1. AlCl3, Pb substituting for Al in a sheet, 1 in 8: DFT (LDA) (remark: doubtful: it includes the strain energy of another functional's geometry) energy of substitution 3.78 eV
2. Ra4Mg4Sb3PH4 (P3m1): PET-MAD-S 1.6 (machine-learned potential) bulk modulus 36 GPa
3. Hf3TiVN5 (R3m), neutral Ti-on-Hf antisite (site 3 of 3), 40-atom cell: DFT-r2SCAN (remark: doubtful: the cells may differ in a second way, such as a distortion that only some of them made, so their differences needn't come from the stated change) electronic density of states near the Fermi level (within about 0.4 eV) 0.401 states/eV per atom
4. HfCuZn (No. 187), point defect Cu$_\text{Hf}^{×}$, 36-atom cell: r2SCAN+SOC electronic density of states near the Fermi level (within about 0.4 eV) 0.643 states/eV per atom
5. ScTiMn$_4$ (No. 216), point defect Sc$_\text{Ti}^{×}$, 24-atom cell: DFT-r2SCAN (remark: doubtful) electronic density of states near the Fermi level (within about 0.4 eV) 0.969 states/eV per atom, spin polarization near E$_F$ 13.20 %, total spin moment m$_s$ of the cell 13.17 μ_B, largest atomic spin magnetic moment 1.350 μ_B
6. MgMo2Si2 (P4/mbm), neutral Mg-on-Mo antisite, 30-atom cell, from the pure elements: DFT-PBEsol E$_f$ 2.02 eV
7. AlAsSiS (No. 156): PET-MAD-S 1.6+D3(BJ) (machine-learned potential) formation energy per atom -0.59 eV atom⁻¹
8. YNi$_2$CuGa$_4$(11$\bar{2}$0) surface (No. 166), 6.1 Å film: vdW-DF2 vacuum work function 4.56 eV
9. TiSnSe$_4$ (No. 164), point defect Sb$_\text{Sn}$, 1 in 6: r2SCAN+D3(BJ) lattice constant a 3.700 Å, unit-cell parameter c 24.56 Å, average bond length at the dopant site (6 nearest neighbors) 2.717 Å, change in average atomic volume 0.266 %
10. Co$_2$PtNiAl$_4$ (No. 166), point defect Al$_\text{Pt}^{×}$, 32-atom cell: TM (remark: doubtful) total spin moment m$_s$ of the cell 8.247 μ_B
11. Ni$_3$Cu$_4$ (No. 160): TM electronic density of states near the Fermi level (within about 0.4 eV) 0.840 states/eV per atom, spin polarization near E$_F$ -38.81 %, largest atomic spin magnetic moment 0.524 μ_B
12. LaAuSi (No. 194), point defect La$_\text{i}^{×}$, 24-atom cell: optPBE-vdW electronic density of states near the Fermi level (within about 0.4 eV) 0.507 states/eV per atom
13. YPdAuAg(100) surface (No. 119), 6.2 Å film: r2SCAN+SOC vacuum work function 3.80 eV
14. LiBaAlF$_6$ (No. 149): DFT-HSE06 theoretical E$_g$^dir 9.325 eV
15. PtPd$_9$Zn$_2$ (No. 123), point defect Ni$_\text{Pd}$ (site 1 of 4), 1 in 36: DFT-PBEsol (remark: doubtful) spin polarization near E$_F$ -4.12 %, total spin moment m$_s$ of the cell 1.637 μ_B
16. Mg2Hf2Pt3 (R3m), neutral Pt vacancy (site 1 of 3), 28-atom cell, from the pure elements: DFT-HSE06 (remark: doubtful: it includes the strain energy of another functional's geometry) E$_f$ 4.19 eV
17. Ru$_9$Ir$_7$ (No. 156): BEEF-vdW electronic density of states near the Fermi level (within about 0.4 eV) 0.960 states/eV per atom
18. LiHTe (No. 26): HSE06@PBE theoretical widest DOS gap near the Fermi level E$_F$ 2.704 eV, theoretical highest occupied to lowest unoccupied eigenvalue gap 2.704 eV
19. ScMo2Al4 (I4/mmm), (101) surface, 4.1 Å film: SG4 vacuum work function 4.48 eV
20. Ta$_2$Ru$_3$Pd$_3$ (No. 47), point defect Pt$_\text{Pd}$ (next to 2 Pd, 6 Ru and 4 Ta), 1 in 12: optPBE-vdW electronic density of states near the Fermi level (within about 0.4 eV) 0.764 states/eV per atom
21. ordered Hf$_{0.5}$Zr$_{0.25}$Ti$_{0.25}$Ir$_2$Zn (No. 44): DFT-PBEsol formation energy per atom -0.59 eV atom⁻¹
22. Mg$_3$Sc$_4$Al (No. 123): DFT (LDA) (remark: doubtful: it includes the strain energy of another functional's geometry) formation energy per atom -0.13 eV atom⁻¹
23. TiCu$_3$Al$_2$(10$\bar{1}$0) surface (No. 194), 10.6 Å film: DFT-HSE06 theoretical band gap E$_g$ 0.00 eV
24. ZrS (P4/nmm): DFT-r2SCAN volume 18.0 Å³/atom [expt.: volume 19.88 Å³/atom (diffraction)]
25. Y$_6$BSe$_3$S$_2$(010) surface (No. 12), 11.7 Å film: DFT-r2SCAN average distance from each atom to its closest neighbor 2.671 Å, film thickness t from the outermost nuclear positions 10.18 Å, shortest interatomic distance 2.466 Å
26. Fe$_2$Ni$_3$ (No. 12): MACE-MPA-0 (machine-learned potential) formation energy per atom -0.04 eV atom⁻¹
27. SrCaMgAsSb (Cmc21), (100) surface, 9.0 Å film: DFT (LDA) (remark: doubtful: it includes the strain energy of another functional's geometry) specific surface energy 0.92 J m-2
28. MnIrCoPb (No. 44): HSE12s total magnetic moment per atom 1.52 μ_B/atom
29. Y$_4$InS$_2$ (No. 11): BEEF-vdW electronic density of states near the Fermi level (within about 0.4 eV) 0.643 states/eV per atom
30. monoclinic NdH₂O₂Cl (010) (P2₁/m), 5.7 Å slab: PBEsol+U+SOC total magnetic moment per atom 0.49 μ_B/atom
31. Ni$_3$Sn (No. 194), point defect Fe$_\text{Sn}$, 1 in 6: DFT-r2SCAN energy of substitution 0.75 eV
32. beta′-molybdic oxide, point defect Ag$_\text{Mo}$ (site 1 of 2), 1 in 8: SOGGA11 total spin moment m$_s$ of the cell 3 μ_B, largest atomic spin magnetic moment 1.011 μ_B